Simulation summary

Formula & Space group & System & Functional & Remark & Formation energy [eV per atom] & experimental value \\
\hline
TaNbCN & P3m1 & - & GGA-PBE & - & -0.7 & - \\
VCoSi & F-43m, no. 216 & - & GGA-PBEsol & doubtful: it includes the strain energy of another functional's geometry & -0.6 & - \\
RbAuC2N2 & R-3 & - & PBE+D3 & doubtful: it includes the strain energy of another functional's geometry & -0.1 & - \\
HfTe₂ & P-3m1, no. 164 & 2D sheet, 1 layer & optB88-vdW & doubtful: it includes the strain energy of another functional's geometry & -0.7 & - \\
Li2PdPt2SN8 & C2/m & - & RPBE & doubtful: it includes the strain energy of another functional's geometry & 0.9 & - \\
Li2TaSbO6 & R-3 & - & MACE-MPA-0 (machine-learned potential) & - & -2.3 & - \\
chalcopyrite AgAlSe₂ & - & - & GGA-PBE & - & -0.6 & - \\
AgAlCl₄ & C2/m, no. 12 & 2D sheet, 1 layer & PBE+D3 & doubtful: it includes the strain energy of another functional's geometry & -1.2 & - \\
HfZrSe₂Te₂ & P3m1, no. 156 & - & r2SCAN+D3(BJ) & - & -1.3 & - \\
CuTe2I & P21/c & - & GGA-PBEsol & - & -0.2 & - \\
WMo₃Se₈ & Pmm2, no. 25 & - & rev-vdW-DF2 & - & -0.6 & - \\
LaCu₂Sn₂ & P4/nmm, no. 129 & - & PET-OMAD-S (machine-learned potential) & - & -0.5 & - \\
Cu₅AuSn₂ & Amm2, no. 38 & - & GGA-PBE & - & 0.0 & - \\
HfZrTi₂Si₄ & Pm, no. 6 & - & SevenNet-0 (machine-learned potential) & - & -0.8 & - \\
NbWTe₄ & Pmn2₁, no. 31 & 2D sheet, 1 layer & MACE-MPA-0 (machine-learned potential) & doubtful: it includes the strain energy of another functional's geometry & -0.3 & - \\
InGaAlAs₃ & P3m1, no. 156 & - & rSCAN & doubtful: it includes the strain energy of another functional's geometry & -0.5 & - \\
IrNi₃Ge₂Si₂ & Pm, no. 6 & - & GGA-PBEsol & - & -0.5 & - \\
Hf₄AgIn & C2/m, no. 12 & - & PET-OMAD-S (machine-learned potential) & - & -0.2 & - \\
HfSiTe₄ & Cmc2₁, no. 36 & - & PBE+D3(BJ) & - & -0.4 & - \\
B20 RhGe & P213 & - & MACE-MPA-0 (machine-learned potential) & - & -0.5 & RhGe (Pnma): formation enthalpy -110 kJ/mol (by direct synthesis calorimetry) \\
In₂TeSe & R3m, no. 160 & - & LDA & - & -0.4 & - \\
Se₃S₅ & I4/mmm, no. 139 & - & GGA-PBE & - & 0.4 & - \\
spinel Hf₃N₄ & - & - & PET-MAD-S 1.6 (machine-learned potential) & - & -1.9 & - \\
Pb₃Se₂Te & Immm, no. 71 & - & GGA-PBEsol & doubtful: it includes the strain energy of another functional's geometry & -0.5 & - \\
CrI₂ & Cmc2₁, no. 36 & - & r2SCAN+rVV10 & doubtful: it includes the strain energy of another functional's geometry & -0.8 & formation enthalpy -159 kJ/mol, or -0.549 eV/atom (orthorhombic) \\
CuInSe₂ & R3m, no. 160 & - & PET-MAD-S 1.6 (machine-learned potential) & - & -0.5 & CuInSe2 (I-42d): formation enthalpy -200 kJ/mol \\
wurtzite AlN & P63mc & - & PET-OMAD-S+D3(BJ) (machine-learned potential) & - & -1.6 & formation enthalpy -76.1 kcal/mol (298 K, dissociation pressure) \\
SnGe₂SeTe₂ & Cm, no. 8 & - & GGA-PBEsol & - & -0.2 & - \\
CdHg₄Te₅ & R3m, no. 160 & - & LDA & doubtful: it includes the strain energy of another functional's geometry & -0.2 & - \\
Ag₂NiSn & P4/nmm, no. 129 & - & GGA-PBEsol & - & -0.1 & - \\
TiSiO₄ & Cmmm, no. 65 & - & LDA & doubtful: it includes the strain energy of another functional's geometry & -3.2 & - \\
Mg₅Pb & P-62m, no. 189 & - & PET-MAD-S 1.6 (machine-learned potential) & - & 0.0 & - \\